* Mn$_{3}$Pd$_{5}$Sn$_{2}$ [R-3m]: r²SCAN G-modulus 30 GPa, elastic modulus 83 GPa
* ordered Mg$_{0.5}$Hg$_{0.5}$Te [I-42d]: r2SCAN+rVV10 ionisation energy of a hydrogen-like donor 11.1 meV, effective donor Bohr radius a$_{D}$ 50.7 angstrom, ε$_{static}$ (point-charge screening) 12.8
* B20 CoSi [P2$_{1}$3]: r2SCANh calculated E$_{g}$ 0.0 eV
* Mg6Ge2Si [Immm]: r²SCAN atomic volume 21 Å³ per atom
* Bi$_{3}$InO$_{6}$ [Cmc2$_{1}$]: HSE06 E$_{form}$ -1.2 eV atom⁻¹
* I$_{6}$SSn$_{4}$ [C2/m]: r2SCAN+rVV10 compression modulus 20 GPa
* TaRhSi [Pnma], (112) surface: r2SCAN+rVV10 E$_{vac}$ − E$_{F}$ 4.7 eV
* BHf$_{4}$N$_{3}$ [Pm-3m], dilute Pb impurity: r²SCAN Pb solution energy E$_{sol}$ 5.62 eV, enthalpy of solution of Pb at saturation 5.74 eV, lattice volume change per dissolved lead atom 11.9 Å3
* Mg$_{5}$NdSb$_{4}$ [P-3m1]: r2SCAN+rVV10 elongation ratio of the Wulff shape 1, degree of flatness of the equilibrium particle shape 1.236, relative area of the most exposed facet family in the Wulff construction 65 %, ⟨γ⟩_Wulff 0.58 J/m^2, formation energy of a 5 nm nanoparticle -0.512 eV atom⁻¹, sphericity of the Wulff shape 0.87
* NTaTi [P4/nmm], (001) surface: r²SCAN r2SCAN-calculated energy of nondissociative adsorption of CO$_{2}$ -0.45 eV
* FeMn$_{6}$N$_{2}$Zn [P4/mmm]: r²SCAN atomic volume 12 Å³ per atom
* BCoDy [P4/nmm]: r2SCAN+rVV10 sliding barrier ΔE$_{slide}$ 25.12 meV/Å², interlayer sliding barrier (at the harder gap if there are two) 25.12 meV/Å²
* O$_{5}$TeZn$_{2}$ [C2/c]: r²SCAN atomic volume 11 Å³ per atom
* Ca$_{4}$Ge$_{2}$O [P2$_{1}$/m], (010) surface: r²SCAN r2SCAN-calculated energy of nondissociative adsorption of N$_{2}$ -0.93 eV
* chalcopyrite In$_{0.5}$Ga$_{0.5}$Sb: r2SCAN+rVV10 compression modulus 51 GPa
* ordered CdTe$_{0.5}$S$_{0.5}$ [Pna2$_{1}$], (120) surface: r2SCAN+rVV10 γ$_{surf}$ 0.4 J/m^2
* Ni$_{8}$O$_{16}$VZn$_{7}$ [R-3m]: r2SCAN+U calculated E$_{g}$ 0.4 eV
* CuZr$_{2}$ [C2/m]: r²SCAN compression modulus 109 GPa
* N$_{3}$TaZn$_{2}$ [Cmc2$_{1}$], treated as non-magnetic: HSE06 E$_{form}$ -0.3 eV atom⁻¹
* pyrochlore Hf$_{2}$O$_{7}$Y$_{2}$ [Fd-3m]: HSE06 calculated E$_{g}$ 4.8 eV
* Zn2Sn2Sb3As [C2], V on Sn's site: r2SCAN+rVV10, against HSE06's band edges acceptor charge transition level referenced to the VBM 0.04 eV, ionisation energy of the defect's deepest level with respect to the closer band edge 0.04 eV
* CuRa [P6$_{3}$/mmc], (0001) surface: r2SCAN+rVV10 γ$_{surf}$ 0.3 J/m^2
* N$_{2}$W [P6$_{4}$22]: HSEsol atomic volume 20 Å³ per atom; vs experiment: N2W (R-3m): volume 13.18 Å³/atom (diffraction)
* CHf$_{3}$In [Pm-3m]: r²SCAN G-modulus 83.1 GPa, elastic modulus 211 GPa